Computed values

We ran PET-OMat-S (machine-learned potential) on Ir1 Ru1 in P-6m2, no. 187 (biaxial ε∥ = -3%, (0001) plane) and found that its ΔE vs. the undeformed cell is 54.56 meV atom⁻¹ and its average of the two in-plane principal stresses (tension taken as positive) is -22.45 GPa. We ran PET-MAD-S 1.6 (machine-learned potential) on C2 Hf1 W1 in Pmm2, no. 25 and found that its ΔHf is -0.29 eV/atom. When an ultrathin sheet of As6 S1 Se4 Te4 (constrained to the Sb6SSe4Te4 lattice) is calculated with LAK (remark: doubtful: a control may not isolate what it is meant to, or may not be quite as described), the EA is 4.36 eV. We ran LAK on Hf2TiCN2 in Imm2 (+2.25% biaxial strain in the (001) plane, other dimensions held) and found that its theoretical bandgap energy is 0.00 eV. We ran DFT-LDA on SiP2O7 in P63/m and found that its V/N is 11.2 Å^3/atom. In the lab, SiP2O7 (P21/c) shows a volume of 11.01 Å³/atom (diffraction). When Co3 Fe3 Ga2 Ir2 in P4mm, no. 99 is calculated with MACE-MPA-0 (machine-learned potential), the V/N is 12.7 Å^3/atom. When Ge1 O4 Si1 in P21, no. 4 (applied [001]–[010] shear of +1.5%) is calculated with GGA-PBE, the electron band mass is 0.59 m₀. We ran DFT-LDA on 1T-hafnium diselenide in P-3m1, no. 164 (remark: without LO-TO splitting) and found that its highest-frequency Γ mode without LO–TO splitting is 220 cm-1.